{"formula": "CdAsP", "sg": "Pna21", "xc": "DFT-HSE06", "computed least direct gap [eV]": 1.94}
{"formula": "thenardite-type Cd₂O₄Si", "xc": "DFT-r2SCAN", "volume [Å³ per atom]": 12.5}
{"formula": "tungsten molybdenum sulfide (W₃MoS₈)", "sg": "P6̄m2", "xc": "DD-RSH-CAM with spin-orbit coupling", "computed band gap [eV]": 1.36, "measured": "Mo0.25W0.75S2 (alloy, P63/mmc): band gap = 2.27 eV (1 layer, 300 K, scanning tunnelling spectroscopy)"}
{"formula": "strontium rhodium aluminum silicide (SrRhAl₄Si₂)", "sg": "R3̄m", "xc": "DFT-r2SCAN", "density [g/cm³]": 3.65, "energy above competing phases [meV/atom]": 83, "cohesive energy [eV/atom]": 4.36, "states at Fermi level [per eV per atom]": 0.34}
{"formula": "Sr3As4", "sg": "Fdd2", "case": "temperature: 600, bands: hse06, carriers: electrons, doping: 19", "xc": "r²SCAN's bands fitted to HSE06's (with spin-orbit coupling)", "band gap of the bands used, in HSE06 with spin-orbit coupling [eV]": 1.17}
{"formula": "Ruddlesden–Popper O₁₀Ru₃Sr₄", "sg": "Cmce", "xc": "r²SCAN, with independent particles", "film's extinction coefficient k at 248 nm": 0.65, "film's refractive index n at 248 nm": 2.11}
{"formula": "As₃I₅In₂Zn₄", "sg": "Pmm2", "xc": "DFT-r2SCAN", "remark": "or more", "hole mass in the heaviest direction [mₑ]": 50}
{"formula": "Y3Sb5O12", "sg": "I-43m", "case": "(211) surface", "xc": "DFT-r2SCAN", "surface energy [J/m²]": 0.88}
{"formula": "CuAu-ordered AsGa₂Sb", "sg": "P4̄m2", "xc": "an independent-particle absorption spectrum (r²SCAN, shifted to HSE06's gap)", "computed height of the onset of absorption above the band gap [eV]": 0.11, "birefringence at 589 nm": 0.063, "refractive index at 589 nm": 4.19}
{"formula": "copper palladium oxide (Cu₂Pd₂O₃)", "sg": "I4₁/amd", "xc": "r²SCAN+U", "volume [Å³ per atom]": 13.2}
{"formula": "Hf6Co2O", "sg": "C2/m", "xc": "DFT-r2SCAN", "formation energy [eV per atom]": -0.80}
{"formula": "nickel palladium oxide (NiPdO₂)", "sg": "Pmmm", "xc": "r²SCAN+U", "computed band gap [eV]": 0.00}
{"formula": "PtSiS", "sg": "Pbca", "xc": "Boltzmann equation in r²SCAN+rVV10", "share of the lattice thermal conductivity that is tunnelling between modes at 300 K by the Boltzmann equation in r2SCAN [%]": 0.00, "ratio of the best direction's lattice thermal conductivity to the worst's at 300 K by the Boltzmann equation in r2SCAN": 1.51, "lattice thermal conductivity in its worst direction at 300 K by the Boltzmann equation in r2SCAN [W/(m K)]": 22.28, "mean width of the phonons, as a share of their frequency, at 300 K by the Boltzmann equation in r2SCAN [%]": 0.30, "mean lattice thermal conductivity in r2SCAN with dispersion forces at 300 K [W/(m K)]": 29.2}
{"formula": "rubidium rhenium oxide (Rb₄Re₂O₉)", "sg": "C2", "xc": "DFT-r2SCAN", "computed band gap [eV]": 2.80}
{"formula": "Ca4Tm9H4O8F15", "sg": "P21/m", "xc": "DFT-HSE06", "remark": "4f levels left out", "computed least direct gap [eV]": 5.29, "computed band gap with spin-orbit coupling [eV]": 4.90}
{"formula": "cesium bismuth oxide (CsBiO₃)", "sg": "Pm3̄m", "xc": "DFT-r2SCAN", "root-mean-square Fermi velocity [10⁵ m/s]": 2.57, "plasma frequency along a [eV]": 2.32, "plasma frequency along b [eV]": 2.32, "plasma frequency along c [eV]": 2.32}